With HSE06 hybrid DFT, we obtain for K4TeSe in P4/mmm (in the unit cell of Rb4TeSe) a theoretical band gap of 2.53 eV.
Calculations on GaAsO4 in Cmmm with HSE06 hybrid DFT yield a theoretical band gap of 2.82 eV.
With MACE-MPA-0 (machine-learned potential), we obtain for Ti2HfC3 in P3m1 a bulk elastic modulus of 167 GPa.
With Stillinger-Weber (force field), we obtain for Cd3Zn2S3Se2 in R3m a bulk elastic modulus of 67 GPa.
With SG4, we obtain for ZnBeS2 in Pmn2_1 a maximum zone-centre vibrational frequency of the computational cell of 593.0 cm-1.
With r2SCAN meta-GGA, we obtain for BaAuZn2Ga in Imm2 (at 2 GPa) a volume of 21.7 Å³ per atom.
Calculations on InAlP2 in P-4m2 (+1% biaxial strain in the (110) plane) with DFT-LDA yield a strain-induced change in total energy of 1.396 meV atom⁻¹ and an average of the two in-plane principal stresses (tension taken as positive) of 1.074 GPa.
With PBEsol+DMFT, we obtain for AgCoBa2C in P4/mmm (P = 1.5 GPa) a long-time d-shell moment in the paramagnet (maximum over sites) of 0.646 μ_B, a largest instantaneous d-electron local moment of 1.479 μ_B and an effective mass enhancement of 1.678.
With r2SCAN meta-GGA, we obtain for Zn3S2Te in P3m1 (ε_biax = -1.5% in the (0001) plane) a strain-induced change in total energy of 4.603 meV atom⁻¹ and an average of the two in-plane principal stresses (tension taken as positive) of -2.191 GPa.
Calculations on HfGeO4 (hafnium germanate) in C2/m with HSE06 hybrid DFT yield a volume of 12.8 Å³ per atom. In the lab, HfGeO4 (I41/a) shows a volume of 10.34 Å³/atom (diffraction).
Calculations on Rb2SeCl4IBr in I4mm with rSCAN yield a ΔHf of -1.19 eV/atom.
Calculations on Mg2SiGeP3Bi in P1 with PET-OMat-S (machine-learned potential) yield a θD^el of 295.2 K.
With r2SCAN meta-GGA, we obtain for CuMo7 in P4/mmm an electronic density of states near the Fermi level (within about 0.2 eV) of 0.848 states/eV per atom.
Calculations on Bi2CdTe2Se2 in C2 with r2SCAN meta-GGA yield a directionally averaged hole effective mass (harmonic mean) of 0.477 m0.
Calculations on SrAg5 in F-43m (at 1 GPa) with HSE06 hybrid DFT yield a theoretical band gap of 0.00 eV.
With HISS, we obtain for HgZnCd3Se3Te2 in Cm a volume of 29.5 Å³ per atom.